Q: What does PBEsol give for Sr2ZrTiO6 (P4/mmm)?
A: The formation energy is -3.3 eV per atom.

Task: estimate the Stillinger-Weber (force field) result for Cd2SeTe (P3m1).
Answer: shear modulus (Hill average) 24.31 GPa, Young's modulus (Hill average) 62.29 GPa, elastic constant C11 80.78 GPa, elastic constant C12 32.24 GPa, elastic constant C13 28.68 GPa and elastic constant C33 86.09 GPa

Task: estimate the CHGNet 0.3.0 (machine-learned potential) result for W6MoN7 (P-6m2) (+1% biaxial strain in the (11-20) plane).
Answer: energy relative to the unstrained cell 2.763 meV/atom and mean in-plane stress, positive in tension 3.978 GPa

Task: estimate the Tersoff (force field) result for Ge5Si3 (P3m1) (-3.6% [0001] uniaxial strain).
Answer: energy relative to the unstrained cell 14.38 meV/atom and uniaxial stress, positive in tension -5.927 GPa

Q: What does PET-OMAD-S (machine-learned potential) give for In2GaSe3 (P-3m1)?
A: The bulk modulus is 49 GPa.

Task: estimate the LDA result for InGaNSb (Pmm2) (remark: without LO-TO splitting).
Answer: highest zone-center phonon frequency 552 cm⁻¹

Task: estimate the LDA result for CuInO2 (P4mm).
Answer: density of states within about 0.2 eV of the Fermi level 0.367 states/eV per atom and mean Fermi velocity 4.891 10⁵ m/s

Q: What does LAK give for Mg3Hf2O7 (Cmc21) (+3% biaxial strain in the (001) plane)?
A: The mean electron effective mass is 0.43 electron masses.

Task: estimate the r2SCAN+rVV10 result for 2H-WSe2 (P63/mmc).
Answer: theoretical smallest direct gap 1.610 eV
Experimentally, WSe2 (P63/mmc) has a smallest direct gap of 1.71 eV (2H, 77 K, A exciton transition energy, exciton binding not added).

Task: estimate the revPBE+D3(BJ) result for cadmium dichloride (R-3m) (ε_biax = +2% in the (0001) plane) (remark: doubtful).
Answer: hole mass (harmonic mean over directions) 1.276 m_e

Task: estimate the PET-OMat-S+D3(BJ) (machine-learned potential) result for NaScTe2 (I4/mcm) (remark: without LO-TO splitting).
Answer: highest zone-center phonon frequency 255 cm⁻¹

Task: estimate the PBE result for Nb2Se5 (Cmmm).
Answer: formation energy -0.4 eV per atom

Task: estimate the PBE result for Pb2SiGe3 (P3m1) (cell parameters taken from Sn2SiGe3).
Answer: density of states within about 0.2 eV of the Fermi level 0.124 states/eV per atom

Q: What does r2SCAN give for SnZnO2 (P4mm) (at 4 GPa)?
A: The theoretical band gap is 1.2 eV.

Task: estimate the PBEsol result for Fe3Ge (Pm-3m).
Answer: net magnetic moment 1.6 μB per atom
As measured, it has a saturation moment per atom of 1.65 μB (cubic L1_2 (ε1), 0 K).

Q: What does PBE give for Ni9Tl5B4 (P6/mmm)?
A: The volume is 14 Å³ per atom.

Q: What does SevenNet-l3i5 (machine-learned potential) give for BaPbSn2O6 (P4/mmm) (remark: without LO-TO splitting)?
A: The highest zone-center phonon frequency is 667 cm⁻¹.

Task: estimate the optB88-vdW result for an ultrathin sheet of W2S3Se (εyy = +1%, other strain components zero, y in-plane and ⊥ shortest lattice vector) (remark: doubtful).
Answer: electron affinity 3.7 eV

Task: estimate the PBE result for LiCoF4 (P21/c) (AFM, alternating (001) planes).
Answer: net magnetic moment 0.0 μB per atom

Q: What does PET-OMat-S (machine-learned potential) give for an ultrathin sheet of Zr2Sn2Te3Se5?
A: The formation energy is -0.7 eV per atom.

Q: What does PBE0 give for CdZnNCl (P3m1)?
A: The theoretical band gap is 0.8 eV.

Q: What does PBEsol give for face-centered cubic palladium?
A: The elastic constant C44 is 88.26 GPa, the Poisson's ratio (Hill average) is 0.368, the longitudinal speed of sound in a polycrystal is 4.851 km/s, the transverse speed of sound in a polycrystal is 2.219 km/s and the elastic Debye temperature is 303.8 K.
As measured, it has a C44 of 71.2 GPa (single crystal), a Poisson's ratio of 0.39 (296 K, annealed), a longitudinal speed of sound of 4540 m/s (fcc, 293 K), a transverse speed of sound of 1900 m/s (fcc) and a Debye temperature of 275 K (from elastic constants, elastic constants extrapolated to 0 K).

Q: What does r2SCAN give for InGaSbAs (P3m1)?
A: The theoretical band gap is 0.0 eV.

Task: estimate the PBEsol result for Ca3GeS (Pm-3m).
Answer: formation energy -1.0 eV per atom